Calculated properties

Q: What does PET-OMat-S (machine-learned potential) give for C14 Laves phase CaLi₂ [P6₃/mmc, #194] (on the lattice of CaMg2)?
A: The C44 is 2.00 GPa, the ν_VRH is 0.414, the isotropic aggregate VP is 4.290 km/s, the transverse wave speed cT in a polycrystalline solid is 1.645 km/s and the Debye temperature from elastic constants is 182.4 K.

Task: estimate the PET-OMat-S (machine-learned potential) result for rhombohedral Li₂ScTaRh₄ [R3̄m, #166].
Answer: C44 47.13 GPa

Task: estimate the PET-OMat-S (machine-learned potential) result for trigonal ordered InP₀.₇₅Sb₀.₂₅ [P3m1, #156] (on the lattice of In4As3Sb).
Answer: C44 22.01 GPa

Q: What does Stillinger-Weber (force field) give for trigonal ordered Cd₀.₅Hg₀.₅S [P3m1, #156]?
A: The C44 is 29.37 GPa.

Task: estimate the PET-OMat-S (machine-learned potential) result for hexagonal LiNa₂CuS₂ [P6̄m2, #187].
Answer: C44 17.10 GPa

Q: What does MACE-MPA-0 (machine-learned potential) give for rhombohedral TaSiC₂ [R3m, #160]?
A: The C44 is 42.08 GPa.

Task: estimate the DFT-PBEsol result for rock-salt NbC [Fm-3m].
Answer: C44 179.6 GPa, ν_VRH 0.221, isotropic aggregate VP 8.821 km/s, transverse wave speed cT in a polycrystalline solid 5.280 km/s and Debye temperature from elastic constants 782.1 K
In experiments on NbC (Fm-3m), the C44 is 150 GPa (rock salt, single crystal), the Poisson's ratio is 0.21 (fcc) and the Debye temperature is 637 K (NaCl type, 298 K, diffraction, X-ray Debye-Waller factors).

Q: What does PET-OMAD-S+D3(BJ) (machine-learned potential) give for Hf2S3Se [P3m1]?
A: The C44 is 20.85 GPa.

Q: What does PET-OMat-S (machine-learned potential) give for tetragonal NiO (nickel(II) oxide) [P4₂/mmc, #131]?
A: The C44 is 11.27 GPa, the ν_VRH is 0.391, the isotropic aggregate VP is 5.599 km/s, the transverse wave speed cT in a polycrystalline solid is 2.367 km/s and the Debye temperature from elastic constants is 364.1 K.
Measurements on NiO (Fm-3m) find a longitudinal speed of sound of 6.6 km/s (293 K), a transverse speed of sound of 3.68 km/s (293 K) and a Debye temperature of 595 K (single crystal, calorimetric, low-temperature specific heat). Measurements on NiO (R-3m) find a Poisson's ratio of 0.28 (single crystal, 298 K, Voigt-Reuss-Hill average of measured pseudocubic elastic constants).

Task: estimate the SevenNet-l3i5 (machine-learned potential) result for tetragonal Sr₂HfNbO₆ [P4/mmm, #123].
Answer: C44 51.36 GPa

Q: What does PET-OMat-S (machine-learned potential) give for hexagonal Ti₄AlGeC₂ [P6̄m2, #187]?
A: The C44 is 110.6 GPa.

Task: estimate the MACE-MPA-0 (machine-learned potential) result for trigonal MgZn₅O₆ [P3m1, #156].
Answer: C44 36.81 GPa, ν_VRH 0.356, isotropic aggregate VP 6.072 km/s, transverse wave speed cT in a polycrystalline solid 2.872 km/s and Debye temperature from elastic constants 415.9 K

Q: What does PET-MAD-S 1.6 (machine-learned potential) give for trigonal Al₃PAs₂ [P3m1, #156]?
A: The C44 is 36.91 GPa, the ν_VRH is 0.254, the calculated Vickers hardness (empirical relation) is 6.348 GPa, the isotropic aggregate VP is 6.236 km/s, the transverse wave speed cT in a polycrystalline solid is 3.581 km/s and the Debye temperature from elastic constants is 422.0 K.

Q: What does PET-OMat-S (machine-learned potential) give for rhombohedral ordered YSc₀.₅In₀.₅N₂ [R3m, #160]?
A: The C44 is 80.50 GPa.

Q: What does Stillinger-Weber (force field) give for rhombohedral ordered Hg₀.₅Zn₀.₅Se [R3m, #160]?
A: The C44 is 17.48 GPa, the ν_VRH is 0.331, the isotropic aggregate VP is 3.572 km/s, the transverse wave speed cT in a polycrystalline solid is 1.796 km/s and the Debye temperature from elastic constants is 204.3 K.

Q: What does PET-OMAD-S (machine-learned potential) give for trigonal ordered Bi₂Se₀.₇₅S₀.₂₅ [P3m1, #156]?
A: The C44 is 15.93 GPa, the ν_VRH is 0.361, the isotropic aggregate VP is 2.674 km/s, the transverse wave speed cT in a polycrystalline solid is 1.246 km/s and the Debye temperature from elastic constants is 134.8 K.

Q: What does SevenNet-0 (machine-learned potential) give for rhombohedral Ca₄HfO₆ [R3̄c, #167]?
A: The C44 is 41.58 GPa, the ν_VRH is 0.310, the isotropic aggregate VP is 5.389 km/s, the transverse wave speed cT in a polycrystalline solid is 2.827 km/s and the Debye temperature from elastic constants is 390.5 K.

Q: What does SevenNet-0 (machine-learned potential) give for CaPbS2 [R-3m]?
A: The C44 is 35.25 GPa.

Task: estimate the MACE-MPA-0 (machine-learned potential) result for rhombohedral NiRhCo₂ [R3̄m, #166].
Answer: C44 93.03 GPa, ν_VRH 0.277, isotropic aggregate VP 6.015 km/s, transverse wave speed cT in a polycrystalline solid 3.339 km/s and Debye temperature from elastic constants 482.1 K

Task: estimate the SevenNet-0 (machine-learned potential) result for rhombohedral PrYO₂F₂ [R3m, #160].
Answer: C44 62.41 GPa, ν_VRH 0.300, isotropic aggregate VP 5.768 km/s, transverse wave speed cT in a polycrystalline solid 3.082 km/s and Debye temperature from elastic constants 419.5 K

Task: estimate the MACE-MPA-0 (machine-learned potential) result for rhombohedral ZnGeN₂ (zinc germanium nitride) [R3m, #160].
Answer: C44 63.14 GPa

Q: What does MACE-MPA-0 (machine-learned potential) give for rhombohedral Rb₅AuSb₂ [R3̄m, #166]?
A: The C44 is 1.34 GPa and the ν_VRH is 0.373.

Task: estimate the PET-OMat-S (machine-learned potential) result for rhombohedral Hf₅Al₂C₃ [R3̄m, #166].
Answer: C44 100.5 GPa

Q: What does SevenNet-0 (machine-learned potential) give for tetragonal ordered InP₀.₆As₀.₄ [I4̄m2, #119]?
A: The C44 is 26.81 GPa, the ν_VRH is 0.298, the calculated Vickers hardness (empirical relation) is 3.707 GPa, the isotropic aggregate VP is 4.156 km/s, the transverse wave speed cT in a polycrystalline solid is 2.231 km/s and the Debye temperature from elastic constants is 245.7 K.

Q: What does DFT-r2SCAN give for cubic Mn (manganese) [Fm3̄m, #225]?
A: The C44 is 195.1 GPa, the ν_VRH is 0.307, the isotropic aggregate VP is 7.505 km/s, the transverse wave speed cT in a polycrystalline solid is 3.963 km/s and the Debye temperature from elastic constants is 603.3 K.
In the lab, Mn (A12, I-43m) shows a longitudinal speed of sound of 5560 m/s and a transverse speed of sound of 3280 m/s, or 3.28 km/s. In the lab, Mn (I-43m) shows a Poisson's ratio of 0.24 (polycrystal, derived from measured elastic moduli) and a Debye temperature of 410 K (low-temperature value).

Task: estimate the rigid-ion Morse (force field) result for rhombohedral ZnSiO₃ (zinc metasilicate) [R32, #155].
Answer: C44 44.21 GPa

Task: estimate the DFT-PBE result for cubic Pd (palladium) [Fm3̄m, #225].
Answer: C44 64.68 GPa, ν_VRH 0.391, isotropic aggregate VP 4.392 km/s, transverse wave speed cT in a polycrystalline solid 1.861 km/s and Debye temperature from elastic constants 252.7 K
As measured, Pd (Fm-3m) has a C44 of 71.2 GPa (fcc, 0 K), a Poisson's ratio of 0.372, a longitudinal speed of sound of 4540 m/s (fcc, 293 K), a transverse speed of sound of 1900 m/s (fcc) and a Debye temperature of 274 K (bulk value).

Task: estimate the MACE-MPA-0+D3(BJ) (machine-learned potential) result for rhombohedral AgBiSbI [R3m, #160].
Answer: C44 4.34 GPa and ν_VRH 0.393

Q: What does MACE-MPA-0 (machine-learned potential) give for hexagonal NbMo₂CrN₄ [P6̄m2, #187]?
A: The C44 is 140.9 GPa, the ν_VRH is 0.304, the isotropic aggregate VP is 8.685 km/s, the transverse wave speed cT in a polycrystalline solid is 4.609 km/s and the Debye temperature from elastic constants is 714.4 K.

Q: What does SevenNet-0 (machine-learned potential) give for Mn6CuZnN2 [P4/mmm]?
A: The C44 is 43.10 GPa.

Task: estimate the DFT-PBEsol result for trigonal In₄Al₂As₃Sb₃ [P3m1, #156] (remark: doubtful).
Answer: C44 22.74 GPa, ν_VRH 0.341, calculated Vickers hardness (empirical relation) 2.803 GPa, isotropic aggregate VP 3.862 km/s, transverse wave speed cT in a polycrystalline solid 1.897 km/s and Debye temperature from elastic constants 205.0 K

Q: What does PET-OMat-S (machine-learned potential) give for rhombohedral ordered In₀.₄Al₀.₆P₀.₂Sb₀.₈ [R3m, #160]?
A: The C44 is 20.70 GPa, the ν_VRH is 0.287, the calculated Vickers hardness (empirical relation) is 3.457 GPa, the isotropic aggregate VP is 4.125 km/s, the transverse wave speed cT in a polycrystalline solid is 2.255 km/s and the Debye temperature from elastic constants is 239.5 K.